| formula | symmetry | case | measured | method | remark | result |
|---|---|---|---|---|---|---|
| LaNi2Ga intermetallic | P6_3/mmc | (10-10) slab, 14.4 Å thick | - | HSEsol | - | computed energy gap 0.00 eV |
| Cd5S3Te2(100) surface | Imm2 | 4.3 Å thick | - | HSE | - | electron affinity 3.33 eV |
| fergusonite yttrium niobate | C2/c | Au(Nb) center, 1/8 substitution | undoped YNbO4 (monoclinic fergusonite, C2/c): band gap = 4.55 eV (powder, UV-vis diffuse reflectance) | SCAN0 | - | computed maximum gap around the Fermi energy 4.149 eV; computed energy gap between occupied and unoccupied states 4.149 eV |
| indium antimonide-IV | Cmcm | Na(In) center (site 1 of 2), 1/12 substitution | - | SG4 | doubtful: it includes the strain energy of another functional's geometry | substitution energy E_sub 0.12 eV |
| D022 tantalum trialuminide | - | Fe(Al) center (site 1 of 2), 1/27 substitution | - | HSE | - | substitution energy E_sub 0.61 eV |
| KIrS2 | R3m | - | - | r2SCAN+SOC | - | me* 0.45 mₑ |
| Ca2Ag6Zn intermetallic | P-3m1 | (0001) slab, 12.1 Å thick | - | r²SCAN | - | mean nearest-neighbour (NN) spacing 2.753 Å; slab thickness d between the centres of the outermost atoms 10.04 Å; minimum distance between any two atoms 2.630 Å |
| Ta2MoMn | P4/mmm | - | - | GGA-PBEsol | - | frequency of the lowest Γ-point optical mode (negative values denote imaginary frequencies) 94.95 cm⁻¹ |
| Ga2Al6N7P | P3m1 | Zn(Ga) center (next to 1 N), 25% Zn-doped | - | r²SCAN | - | a-axis length 3.171 Å; c lattice constant 21.07 Å; d_avg (doped site to nearest atom) 1.951 Å; ΔV/V (per-atom volumes) -0.789 % |
| ZrNbO4 | C2/m | (001) surface, 12.8 Å film | - | r2SCAN+D3(BJ) | doubtful: a missing or small moment may come from starting with too little spin, or none | workfunction 2.32 eV |
| ScPt4Al3 | R-3m | (11-20) surface, 4.3 Å film | - | GGA-PBEsol | doubtful | N(E) within ~0.2 eV of EF 0.611 states/eV per atom |
| Y3ScC2Se2(11-20) surface | P3m1 | 7.3 Å thick | - | r2SCAN+D3(BJ)-ATM | - | electron affinity 2.50 eV |
| Fe6In2SnPb3 intermetallic | Imm2 | - | - | r²SCAN | not the ground state | total magnetic moment per atom 1.25 μB/atom |
| ilmenite nickel titanate | - | - | ordered moment = 2.25 μB (ilmenite, for Ni) | LDA+U | not the ground state | maximum atom-resolved spin moment 1.702 Bohr magnetons |
| Mn3Si (trimanganese silicide) | Fm-3m | - | - | PBEsol+DMFT | doubtful: the result may owe much to the strain of another method's geometry | largest local d moment surviving at long times in the paramagnet 2.232 Bohr magnetons; largest instantaneous d-shell moment m_inst 2.705 Bohr magnetons |
| beta-gallium(II) sulfide | - | Ni(S) center, 1/16 substitution | - | rVV10 | - | substitution energy E_sub 2.81 eV |
| TiS5 (titanium sulfide) | Cmcm | ultrathin sheet, 3 monolayers | - | rVV10 | - | workfunction 5.37 eV |
| BaSr | P63/mmc | - | - | r²SCAN | - | a-axis length 4.397 Å; c lattice constant 14.48 Å |
| BaVSnF6 | P1 | neutral F vacancy (site 6 of 6), 27-atom cell | - | HISS | doubtful | computed maximum gap around the Fermi energy 1.162 eV |
| LaAl3Ge2 | P63/mmc | Si substituting for Al (7-fold site), 1 in 18 | - | HSE | - | N(E) within ~0.4 eV of EF 0.365 states/eV per atom |
| V7Rh intermetallic | Im-3m | Va(V) (q = 0) center (next to 2 Rh and 6 V), Rh-rich limit, 32-atom supercell | - | PET-MAD-S 1.6 (machine-learned potential) | - | E_form 2.40 eV |
| In2Ga4As3Sb3 | P31m | Pb substituting for In, 1 in 6 | - | HISS | - | computed energy gap between occupied and unoccupied states 0.000 eV |
| PdAuIn intermetallic | R-3m | (11-20) slab, 6.6 Å thick | - | r²SCAN | - | mean nearest-neighbour (NN) spacing 2.706 Å; slab thickness d between the centres of the outermost atoms 4.795 Å; minimum distance between any two atoms 2.640 Å |
| Ti3Ni4As4 (titanium nickel arsenide) | I-42m | Ni(Ti) (q = 0) center (site 2 of 2), 33-site supercell | - | r²SCAN | - | average outward relaxation of the first-neighbor shell around the defect -0.042 Å; displacement d_max of the most displaced host atom 0.049 Å |
| ScHfP2 (scandium hafnium phosphide) | R-3m | (11-20) slab, 12.9 Å thick | - | optB86b-vdW | doubtful: it includes the strain energy of another functional's geometry | γ_surf 1.87 J/m2 |
| PtIn5 intermetallic | Fmmm | Sn(In) center (site 2 of 3), 1/20 substitution | - | r²SCAN | doubtful | substitution energy E_sub 0.41 eV |
| K2Li2SnTe4 (potassium lithium tin telluride) | Fmm2 | (110) slab, 13.0 Å thick | - | r²SCAN | doubtful: it includes the strain energy of another functional's geometry | γ_surf 0.23 J/m2 |
| YGe2TaO8 | I-4m2 | - | - | r²SCAN | - | ΔEf -2.63 eV atom⁻¹ |
| LaScAl4 intermetallic | F-43m | - | - | r²SCAN | - | N(E) within ~0.4 eV of EF 0.566 states/eV per atom |
| Sc2Co6B (scandium cobalt boride) | Fm-3m | - | - | BEEF-vdW | - | N(E) within ~0.4 eV of EF 1.193 states/eV per atom |
| Sr2SiO4 | P21/m | (110) surface, 7.7 Å film | - | SCAN+rVV10 | - | VBM depth below vacuum 3.93 eV |
| Sn4SeTe3 | P2/c | As(Se) center, 1/4 substitution | - | HSE | - | computed energy gap between occupied and unoccupied states 0.000 eV |